First-principles data

## BaPtBi (P-6m2, #187)
r2SCAN+rVV10 results
V/N: 30.8 A^3/atom

## Ba4Cu3Au (Pmm2, #25)
r²SCAN results
V/N: 33.5 A^3/atom

## LaAu2Sn (P6_3/mmc, #194)
r²SCAN results
V/N: 24.2 A^3/atom

## Sc5Pt6Sn (Immm, #71)
r²SCAN results
V/N: 17.8 A^3/atom

## ScAgSn (P-62m, #189)
r²SCAN results
V/N: 21.3 A^3/atom
experimental value: volume 20.94 Å³/atom (293 K, diffraction)

## VFe4Ga (C2/m)
r²SCAN results
V/N: 12.3 A^3/atom

## CsRbGeTe2Se (C2/m, #12)
r2SCAN+rVV10 results
V/N: 40.3 A^3/atom

## SrBiSe3 (P2_12_12_1, #19)
r2SCAN+rVV10 results
V/N: 28.0 A^3/atom

## KLiHg2Br6 (R-3)
r2SCAN+rVV10 results
V/N: 31.4 A^3/atom

## Ga2HfCl6 (P-31m, #162)
r2SCAN+rVV10 results
V/N: 28.9 A^3/atom

## K5AmO5 (C2/m)
r²SCAN results
V/N: 18.9 A^3/atom

## YAgS2 (P2/m)
r²SCAN results
V/N: 23.4 A^3/atom